{"formula": "PuIn2CsBr6", "sg": "#1", "xc": "HSE06", "calculated band gap E_g [eV]": 2.73}
{"formula": "SrCuSF", "sg": "P4/nmm", "xc": "HSE06", "calculated band gap E_g [eV]": 2.88, "observed": "band gap 3.1 eV"}
{"formula": "ilmenite NiTiO3", "sg": "R-3", "xc": "HSE06", "calculated band gap E_g [eV]": 4.29}
{"formula": "PuCo2CsBr8", "sg": "#148", "xc": "HSE06", "calculated band gap E_g [eV]": 3.06}
{"formula": "AgB2PO6", "sg": "#15", "xc": "HSE06", "calculated band gap E_g [eV]": 3.81}
{"formula": "C32H36Cl2N4O4Ru", "sg": "P-1", "xc": "r2SCAN+rVV10", "calculated band gap E_g [eV]": 1.02}
{"formula": "CuPt3Y4", "sg": "#25", "xc": "r2SCAN", "calculated band gap E_g [eV]": 0.00}
{"formula": "magnesium hexafluoroantimonate", "sg": "#2", "xc": "HSE06", "calculated band gap E_g [eV]": 7.05}
{"formula": "ordered Na1.5Li0.5TiSe3", "sg": "#12", "xc": "HSE06", "calculated band gap E_g [eV]": 1.36}
{"formula": "Fr4RbBr5", "sg": "Immm", "xc": "HSE06", "calculated band gap E_g [eV]": 5.06}
{"formula": "RuCoBaO6", "sg": "#149", "xc": "HSE06", "calculated band gap E_g [eV]": 1.11}
{"formula": "Au5AgMg2", "sg": "#55", "xc": "HSE06", "calculated band gap E_g [eV]": 0.00}
{"formula": "monoclinic double perovskite NbScSr2O6", "xc": "HSE06", "calculated band gap E_g [eV]": 4.58}
{"formula": "BaPtIrO6", "sg": "P312", "xc": "HSE06", "calculated band gap E_g [eV]": 1.31}
{"formula": "Rb2SF6", "sg": "Fm-3m", "xc": "r2SCAN", "calculated band gap E_g [eV]": 4.11}
{"formula": "gallium oxychloride", "sg": "#59", "xc": "HSE06", "calculated band gap E_g [eV]": 5.35}
{"formula": "SnAu2Pd9", "sg": "#123", "xc": "HSE06", "calculated band gap E_g [eV]": 0.00}
{"formula": "ordered Sr1.5Ca0.5LaTe3", "sg": "#12", "xc": "HSE06", "calculated band gap E_g [eV]": 0.00}
{"formula": "PuNaCl5", "sg": "#15", "xc": "HSE06", "calculated band gap E_g [eV]": 2.37}
{"formula": "AsP2BrO8", "sg": "#12", "xc": "HSE06", "calculated band gap E_g [eV]": 3.02}
{"formula": "ULuBa2O6", "sg": "#87", "xc": "HSE06", "calculated band gap E_g [eV]": 4.06}
{"formula": "C6H6ClCuNO3", "sg": "#2", "xc": "HSE06", "calculated band gap E_g [eV]": 3.27}
{"formula": "EuI2O6", "sg": "#15", "xc": "HSE06", "calculated band gap E_g [eV]": 0.95}
{"formula": "ReTl2F6", "sg": "#164", "xc": "r2SCAN", "calculated band gap E_g [eV]": 2.61}
{"formula": "CuLaS2", "sg": "#62", "xc": "HSE06", "calculated band gap E_g [eV]": 2.64}
{"formula": "Al2Au3Ca", "sg": "#62", "xc": "r2SCAN", "calculated band gap E_g [eV]": 0.00}
{"formula": "TcRb2CsCl8", "sg": "#10", "xc": "HSE06", "calculated band gap E_g [eV]": 1.81}
{"formula": "Y4Te2SeS4", "sg": "#12", "xc": "HSE06", "calculated band gap E_g [eV]": 2.18}
{"formula": "Pt2SnO6", "sg": "C2/m", "xc": "r2SCAN+rVV10", "calculated band gap E_g [eV]": 1.91}
{"formula": "Ca2RhIrO6", "sg": "C2/m", "xc": "HSE06", "calculated band gap E_g [eV]": 0.00}
{"formula": "Mg6Sb5", "sg": "#167", "xc": "HSE06", "calculated band gap E_g [eV]": 0.00}
{"formula": "manganese diselenide", "sg": "#64", "xc": "HSE06", "calculated band gap E_g [eV]": 0.00}